Calculated properties

## monoclinic LaTaO4 (P2/c, monoclinic), (010) facet, 5.7 Å slab
HSE06@PBE results
electron affinity: 1.6 eV

## 2H-WSSe (P63mc), sheet, 2 layers
PBE+D3(BJ) results
nearest-neighbor distance averaged over all atoms: 2.454 Å
out-of-plane distance between the outermost atoms: 9.513 Å
average layer spacing d_avg: 6.250 Å

## C54 TiSi2 (Fddd, orthorhombic)
LDA results
V/N: 14 Å3/atom
expt.: volume 14.14 Å³/atom (diffraction)

## NaBaPbReO6 (F-43m)
GGA-PBEsol results
V/N: 14 Å3/atom

## tetragonal SrTiO3 (I4/mcm)
GGA-PBE results
V/N: 12 Å3/atom
expt.: volume 11.84 Å³/atom (diffraction)

## TiMoSe2Te2 (P3m1)
r²SCAN+rVV10 results
density of electronic states g(E) within roughly 0.4 eV on either side of the Fermi level: 0.343 states/eV per atom

## chalcopyrite AgGaS2 (I-42d, tetragonal), (110) facet, 7.9 Å slab
GGA-PBE results
E_vac − E_VBM: 5.9 eV

## tetragonal TiAg (P4/nmm, tetragonal), (100) facet, 7.1 Å slab
optB86b-vdW results
WF: 3.8 eV

## orthorhombic FeNiB2 (Amm2, orthorhombic), (110) facet, 6.2 Å slab
GGA-PBEsol results
WF: 5.4 eV

## 4Hb-TaSe2, two-dimensional crystal, 1 monolayer
GGA-PBE results
density of electronic states g(E) within roughly 0.2 eV on either side of the Fermi level: 0.608 states/eV per atom

## tetragonal InGaN2 (I-42d, tetragonal), (110) facet, 3.4 Å slab
GGA-PBEsol results
remark: doubtful: it includes the strain energy of another functional's geometry
γ_surf: 1.4 J m-2

## rhombohedral Zn2PBr (R3m, rhombohedral)
PET-OMAD-S+D3(BJ) (machine-learned potential) results
ΔE_f: -0.4 eV per atom

## orthorhombic Sn2SSe (Pmc2_1, orthorhombic)
GLLB-SC results
calculated bandgap: 1.1 eV

## cubic perovskite RbZnF3, neutral H_{i}, 35-atom supercell
r²SCAN results
maximum atomic displacement in the host lattice: 0.348 Å

## Sn3WO8 (Immm)
GGA-PBEsol results
transverse sound velocity v_t of the polycrystalline aggregate: 3.283 km/s
elastic-constant Debye temperature T_D: 472.5 K

## γ-Si3N4 (Fd-3m, cubic)
PBE+D3 results
calculated bandgap: 3.3 eV
expt.: band gap 5.05 eV (γ, spinel)

## orthorhombic CuAlSe2 (Amm2, orthorhombic), two-dimensional crystal, 3-layer
rev-vdW-DF2 results
WF: 4.7 eV

## cubic BAs, (110) facet, 20.4 Å slab
GGA-PBEsol results
E_vac − E_VBM: 5.1 eV

## D019 Mg3Sn, (0001) facet, 7.8 Å slab
GGA-PBEsol results
nearest-neighbor distance averaged over all atoms: 3.127 Å
slab thickness between the outermost nuclei: 5.231 Å
minimum distance between any two atoms: 3.124 Å

## rock-salt LiBr (Fm-3m), neutral Br vacancy, 54-atom cell
GGA-PBE results
net spin magnetic moment per cell: 1 μ_B
largest atomic spin magnetic moment: 0.024 μ_B

## hexagonal MoP (P6_3/mmc, hexagonal), (10-10) facet, 5.5 Å slab
GGA-PBEsol results
density of electronic states g(E) within roughly 0.2 eV on either side of the Fermi level: 0.751 states/eV per atom

## tetragonal BaTiO3, neutral V_{Ba}, (001)-oriented, in-plane biaxial strain of -2.4%, supercell size 30 atoms
GGA-PBE results
average displacement of first-nearest-neighbor atoms away from the defect site: 0.062 Å
maximum atomic displacement in the host lattice: 0.110 Å

## silver subfluoride (Ag2F) (P-3m1, trigonal)
MACE-MPA-0 (machine-learned potential) results
V/N: 15 Å3/atom
expt.: volume 14.56 Å³/atom (diffraction)

## orthorhombic InAl4P3As2 (Imm2, orthorhombic), Zn_{Al} (site 3 of 4), 1 of 12 replaced
PET-OMAD-S+D3(BJ) (machine-learned potential) results
energy of substitution: 1.1 eV

## NaLi3Al4O8 (C2)
GGA-PBEsol results
calculated bandgap: 4.3 eV

## SnGeSeO3, two-dimensional crystal
GGA-PBE results
E_vac − E_VBM: 6.7 eV

## Cu4OSe (P-43m), (110) surface, 13.2 Å film
MACE-MPA-0 (machine-learned potential) results
γ_surf: 0.2 J m-2

## orthorhombic KLiAu2S2 (Amm2, orthorhombic), (010) facet, 11.7 Å slab
GGA-PBEsol results
remark: doubtful: the cells may differ in a second way, such as a distortion that only some of them made, so their differences needn't come from the stated change
electron affinity: 2.8 eV

## trigonal VSeTe (P-3m1, trigonal)
rev-vdW-DF2 results
DOS at E_F: 0.210 states/eV per atom
spin polarization ratio near the Fermi energy: -43.94 %
largest atomic spin magnetic moment: 0.850 μ_B

## cubic NiS (Fm-3m, cubic), (001) facet, 9.3 Å slab
GGA-PBEsol results
γ_surf: 0.6 J m-2

## rhombohedral ScInGa2O6 (R3, rhombohedral), Pb_{In}, 1 of 4 replaced
GGA-PBEsol results
energy of substitution: 2.4 eV

## tetragonal RuCoSi2 (P4/mmm, tetragonal), (110) facet, 4.1 Å slab
WC results
density of electronic states g(E) within roughly 0.2 eV on either side of the Fermi level: 0.761 states/eV per atom